Calculated properties

Within MACE-MPA-0 (machine-learned potential), NbO6Pb2Ti (P4/mmm, #123) is found to have a ΔEf of -2.26 eV/atom.

Hf2O8TiZr (Pmm2, #25) (external pressure of 15 GPa) was studied in optB88-vdW (remark: doubtful: the differences between the cells may be largely numerical noise or rounding), where its hole effective mass mh* harmonically averaged over directions equals 1.248 mₑ.

Within PBE, N6TiZr5 (Pmmm, #47) is found to have a DOS within ~0.4 eV of EF of 0.360 states/eV per atom.

As measured, unstrained BaTiO3 (P4mm) has a highest zone-centre phonon of 519 cm⁻¹ (polycrystal, Raman). tetragonal barium titanium oxide (P4mm, #99) ((100)-plane biaxial strain: +2.4%) was studied in PBEsol (remark: without LO-TO splitting), where its highest phonon wavenumber at q = 0 (without LO–TO splitting) equals 555 1/cm.

Within PBEsol, Mn2Ta (P63/mmc, #194) is found to have a total magnetic moment per atom of 0.09 μB/atom.

Within LDA, ordered In0.75Ga0.25Te (I422, #97) ((110)-plane biaxial strain: +3%) is found to have an atomic volume of 30.4 Å3/atom.

Within SCAN, CaMoO6Sr2 (Fm-3m, #225) (remark: doubtful: it includes the strain energy of another functional's geometry) is found to have a ΔEf of -2.93 eV/atom.

Within r2SCAN, BaCaO6Zr2 (P4/mmm, #123) is found to have a volumetric mass density of 5.259 g/cm³, a mean nearest-neighbour (NN) spacing of 2.237 Å, an a-axis length of 4.160 Å, a unit-cell edge length c of 8.316 Å and a Ca-site bond length averaged over the 12 nearest neighbours of 2.900 Å.

Within LDA, Al2AsGa2Sb3 (Amm2, #38) (remark: doubtful: it includes the strain energy of another functional's geometry) is found to have a ΔEf of -0.17 eV/atom.

Within r2SCAN, ordered Ge0.75Si0.25 (P63mc, #186) (remark: without LO-TO splitting) is found to have a highest phonon wavenumber at q = 0 (without LO–TO splitting) of 402 1/cm.

ordered Sn0.75Ge0.25O (Cm, #8) was studied in rev-vdW-DF2, where its atomic volume equals 17.2 Å3/atom.

Within PBEsol, Al5BN6 (P3m1, #156) is found to have a ΔEf of -1.32 eV/atom.

Within PBE, tetragonal calcium titanium oxide (I4/mcm, #140) ((001)-plane biaxial strain: +1%) is found to have a perpendicular strain ε⊥ along the (001) normal of -0.621 %.

Within PBEsol, In4Ga2P3As3 (Cm) (+2% uniaxial strain along [001]) is found to have an atomic volume of 25.0 Å3/atom.

AlGa2InO6 (R3, #146) (R3 ordered phase, 100% dissimilar pairs) was studied in PBEsol+D3, where its calculated bandgap equals 2.24 eV.

Within PBEsol, B2 YZn is found to have a Fermi velocity averaged over the Fermi surface of 2.911 10⁵ m/s.

Within PET-OMat-S (machine-learned potential), N6Ta5 (P63/mcm, #193) (uniaxial strain ε = +1.6% along [11-20]) is found to have a strain energy of 3.448 meV atom⁻¹ and a uniaxial normal stress (compression negative) of 6.265 GPa.

Within PBE, Ag2AlLi (Fm-3m, #225) (fixed LiAg2In cell) is found to have a K0 of 34 GPa.

Within PET-OMat-S (machine-learned potential), Fe3Ni4Pd2Pt3 (Pmm2, #25) is found to have a K0 of 80 GPa.

Within PBE, Ag2Cl6Sn (Fm-3m, #225) is found to have a ΔEf of -0.53 eV/atom.

CNZr2 (P4/mmm, #123) ((100)-plane biaxial strain: +3%) was studied in PET-MAD-S 1.6 (machine-learned potential) (remark: without LO-TO splitting), where its highest phonon wavenumber at q = 0 (without LO–TO splitting) equals 456 1/cm.

Within PET-MAD-S 1.6 (machine-learned potential), HfZr6CN6 (Cm) (-0.75% biaxial strain in the (100) plane) is found to have a strain energy of 2.155 meV atom⁻¹ and an average of the two in-plane principal stresses (tension taken as positive) of -3.793 GPa.

ordered Sn0.5Ge0.5O2 (Cmmm, #65) ((001)-plane biaxial strain: +0.5%) was studied in PBE, where its calculated bandgap equals 0.96 eV.

Within MACE-MPA-0+D3(BJ) (machine-learned potential), AlIn2O6Sc (R3, #146) is found to have an arithmetic mean of the Voigt and Reuss shear moduli of 81.11 GPa, a Hill-averaged Young's modulus of 211.0 GPa, a C11 of 313.7 GPa, a C12 of 144.8 GPa, a C13 of 109.1 GPa and a C33 of 250.9 GPa.

Within PBEsol, Hf2TiO6 (P-3m1) is found to have a calculated minimum direct band gap of 1.987 eV.

Hf2Ti3CN4 (R3m) (-1% biaxial strain in the (0001) plane) was studied in r2SCAN, where its DOS within ~0.2 eV of EF equals 0.352 states/eV per atom.

IrCuAl (Imma) (at 12 GPa) was studied in revPBE, where its DOS within ~0.2 eV of EF equals 0.492 states/eV per atom.

Within B3LYP, BaSrHfZrO6 (Pmmm) (-0.5% uniaxial strain along [001]) is found to have a calculated bandgap of 5.35 eV.

dhcp palladium (P63/mmc, #194) ((0001)-plane biaxial strain: +1%) was studied in PET-OMat-S (machine-learned potential) (remark: without LO-TO splitting), where its highest phonon wavenumber at q = 0 (without LO–TO splitting) equals 209 1/cm.

Within GFN1-xTB (tight binding), Ge9Si5 (R3m, #160) is found to have a C33 of 134.3 GPa, a C44 of 33.87 GPa, a Poisson's ratio (Voigt–Reuss–Hill average) of 0.281, an empirical Vickers hardness estimate of 5.692 GPa, a polycrystalline longitudinal sound velocity of 5.558 km s⁻¹ and a polycrystalline shear wave velocity of 3.066 km s⁻¹.

Within MS2, Ge3Si8Sn (P3m1, #156) (remark: doubtful: it includes the strain energy of another functional's geometry) is found to have a ΔEf of 0.09 eV/atom.

Al2As2GaP (P3m1, #156) ((0001)-plane biaxial strain: -2.4%) was studied in GFN1-xTB (tight binding), where its strain energy equals 11.70 meV atom⁻¹ and its average of the two in-plane principal stresses (tension taken as positive) equals -3.681 GPa.